Computed values

Task: estimate the r2SCAN+rVV10 result for BiMgRh in F-43m, No. 216.
Answer: D_calc 8.80 g/cm³, signed distance to the hull of all other phases (positive above) 45 meV per atom, E_coh per atom 3.72 eV per atom and DOS at E_F 0.58 per eV per atom

Q: What does strained cells' stresses (r2SCAN) give for SnGe2O6 in C2/c?
A: The longitudinal elastic constant c_l (input to AMSET) is 145 GPa.

Q: What does r2SCANh give for O19Sr7W4 in C2/m, No. 12?
A: The magnetic moment is 0.00 μ_B/atom.

Task: estimate the r2SCAN+U, with HSE06's ε∞ result for Mn2VO5 in Pnma.
Answer: maximum zone-center phonon frequency with LO-TO splitting 965 cm^-1 and birefringence in the static limit 0.3

Task: estimate the DFT-r2SCAN result for AlNi2P in P21/c, No. 14.
Answer: magnetic moment 0.00 μ_B/atom

Q: What does DFT-HSE06 give for AlF4Rb in P4/mbm, No. 127?
A: The calculated band-gap energy is 9.65 eV.

Q: What does DFT-r2SCAN give for O2SrZn in Pnma, No. 62?
A: The ε_s is 13.2.

Q: What does DFT-r2SCAN give for GeO6Si2 in C2/c, No. 15?
A: The BTE-calculated LTC along the a axis at 300 K using r2SCAN is 4.73 W/mK, the lattice thermal cond. κ_latt ∥ b (T = 300 K, r2SCAN, Boltzmann eq.) is 2.93 W/mK, the c-axis κ_lat at 300 K from first-principles Boltzmann transport (r²SCAN) is 4.55 W/mK, the phonon mean free path at 50% cumulative lattice thermal conductivity at 300 K (BTE, r2SCAN) is 6.1 nm, the κ_L (avg., isotopically pure, 300 K, r2SCAN-BTE) is 4.02 W/mK and the 4-phonon to total scattering rate ratio for heat-carrying modes (phonon BTE, r2SCAN, 300 K) is 29.8 %.

Task: estimate the strained cells' stresses (r2SCAN+rVV10) result for wurtz-stannite CdCu2Se4Si.
Answer: longitudinal elastic constant c_l (input to AMSET) 106 GPa

Q: What does PBE0 give for cubic O3PbZr?
A: The magnetic moment is 0.00 μ_B/atom.

Task: estimate the DFT-r2SCAN result for a (1 1 0)-oriented surface of BCu2GaSe4 in I-4, No. 82.
Answer: surface energy per unit area 0.37 J/m²

Task: estimate the Boltzmann equation in r2SCAN result for Ga3N4Y in Cm, No. 8.
Answer: off-diagonal share of κ_lat at 300 K with the r2SCAN meta-GGA 0.51 %, r2SCAN Boltzmann-transport lattice thermal conductivity anisotropy (highest/lowest direction) at 300 K 2.17, minimum principal component of κ_ph(300 K) from the BTE at the r²SCAN level 16.24 W/mK, mean relative phonon linewidth at 300 K (r2SCAN) 0.7 % and directionally averaged lattice thermal conductivity κ_L at 300 K from the r2SCAN phonon BTE 24.16 W/mK

Task: estimate the Boltzmann equation in r2SCAN+U result for CuMoO4-III in P-1.
Answer: relative contribution of phonon coherences to the lattice thermal conductivity at 300 K (BTE, r2SCAN+U) 6.86 % and mean relative phonon linewidth at 300 K (r2SCAN+U) 2.1 %

Q: What does r2SCAN+rVV10 give for Ag3Ba4Li in Pmm2, No. 25?
A: The D_calc is 4.96 g/cm³, the signed distance to the hull of all other phases (positive above) is 20 meV per atom, the E_coh per atom is 2.67 eV per atom and the DOS at E_F is 0.81 per eV per atom.

In the lab, Cd4HgTe5 (alloy, F-43m) shows a band gap of 1.05 eV (300 K, optical transmission).
Task: estimate the DFT-HSE06 result for Cd4HgTe5 in I-4, No. 82.
Answer: calculated band-gap energy 1.17 eV

Task: estimate the rev-vdW-DF2 result for TiP-type AsHf.
Answer: volume 19.7 Å³/atom